First-principles data

With r²SCAN+rVV10, we obtain for TaBS [P-3m1, No. 164] a volume of 14 Å³/atom. Calculations on calcite-type chromium orthoborate (double counting: following, kelvin: 600) with PBEsol+DMFT at 600 K, paramagnetic yield a DMFT band gap in the paramagnetic phase of 3.0 eV, a largest long-lived local moment of the paramagnet along a single axis from dynamical mean-field theory of 3.0 μB and a largest instantaneous local magnetic moment along one axis from DMFT of 3.10 μB. With r²SCAN, we obtain for CdNaAs [P4/nmm, No. 129] a density of 4.94 g/cc, a decomposition energy ΔEd (compound minus competing phases) of 24 meV/atom and an atomisation energy per atom of 2.16 eV atom⁻¹. Calculations on TlS (thallium monosulfide) [P-62m, No. 189] with r²SCAN+rVV10 yield a volume of 29 Å³/atom. In experiments on TlS (I4/mcm), the volume is 25.76 Å³/atom (diffraction). With an independent-particle absorption spectrum (r²SCAN+U+rVV10, shifted to HSE06's gap), we obtain for Mn3Na2Cl8 [R-3m, No. 166] (gap: HSE06, wavelength: 589, thickness: 500) an α at λ = 589 nm of 0.00 per μm and a maximum theoretical power conversion efficiency (PCE) of a solar absorber layer 500 nm thick of 0.0 %. With r²SCAN, we obtain for ZrLaSb [I4/mmm, No. 139] a net spin moment of 0.0 Bohr magnetons per atom. With r²SCAN+rVV10, we obtain for needle-like strontium hafnium selenide a volume of 25 Å³/atom. With r²SCAN, we obtain for diopside (CaMgSi2O6) [C2/c] a compression modulus of 116 GPa. As measured, it has a bulk modulus of 113 GPa (diopside). Calculations on Ni5BSe2 [I4/mcm, No. 140] with PBE yield a formation energy per atom of -0.1 eV atom⁻¹. With r²SCAN, we obtain for Si3B4O12 [R3, No. 146] a calculated band gap of 7.1 eV. Calculations on RhEuSi [P4/nmm, No. 129] with PBE yield a formation energy per atom of -0.9 eV atom⁻¹. Calculations on β-iron tetraphosphide with r²SCAN yield a volume of 14 Å³/atom. Experimentally, it has a volume of 14.55 Å³/atom (diffraction).